| crystal | space group | case | theory | remark | result | experimental value |
|---|---|---|---|---|---|---|
| wurtzite-stannite Cu2CdSiS4 | - | antimony substituting for cadmium, substituted fraction x = 1/4 | r2SCAN+D4 | - | calculated largest energy gap near the Fermi level 0.500 eV; calculated E_LUMO − E_HOMO 0.500 eV | undoped Cu2CdSiS4 (orthorhombic, Pmn21): band gap = 2.45 eV |
| strontium metasilicate (SrSiO3) | Pm-3m | cerium substituting for strontium, substituted fraction x = 1/8 | DFT (PBEsol) | - | calculated largest energy gap near the Fermi level 2.803 eV; calculated E_LUMO − E_HOMO 0.000 eV | - |
| Th3P4-type Th3As4 | - | yttrium substituting for thorium, substituted fraction x = 1/12 | hybrid DFT (HSE06) | - | calculated largest energy gap near the Fermi level 0.481 eV; calculated E_LUMO − E_HOMO 0.000 eV | undoped Th3As4 (I-43d): band gap = 0.39 eV (experimental value quoted from Schoenes et al.) |
| LaLuSc2Se6 | P3m1 | - | hybrid DFT (HSE06) | - | calculated largest energy gap near the Fermi level 1.610 eV; calculated E_LUMO − E_HOMO 1.610 eV | - |
| SnPt3S4Se4 | P-3m1 | - | HSE06+D3(BJ) | - | calculated largest energy gap near the Fermi level 0.901 eV; calculated E_LUMO − E_HOMO 0.901 eV | - |
| Pb8S5SeTe2 | P2/m | neutral Se-on-Pb antisite (next to 4 S and 2 Te), 32-atom cell | DFT (r2SCAN) | - | calculated largest energy gap near the Fermi level 0.697 eV; calculated E_LUMO − E_HOMO 0.697 eV | - |
| sillimanite (Al2SiO5) | - | nickel substituting for aluminum (6-fold site), substituted fraction x = 1/8 | HISS | doubtful | calculated largest energy gap near the Fermi level 2.954 eV | undoped Al2SiO5 (Pnma): band gap = 9.1 eV (single crystal, XPS valence edge plus core-level electron energy loss onset) |
| Sr3Ca3As4P2 | P-62m | neutral antisite calcium on the strontium sublattice, cell size N_atoms = 36 | hybrid DFT (HSE06) | - | calculated largest energy gap near the Fermi level 0.708 eV; calculated E_LUMO − E_HOMO 0.708 eV | - |